Within r2SCAN, NbSe2Br2 (space group C2/m) is found to have a volume of 27.4 Å³ per atom. Measurements on NbSe2Br2 (C2/m) find a volume of 25.58 Å³/atom (293 K, diffraction).
Li4Mn5O11 (space group P-1) was studied in r²SCAN+U, where its volume equals 9.4 Å³ per atom.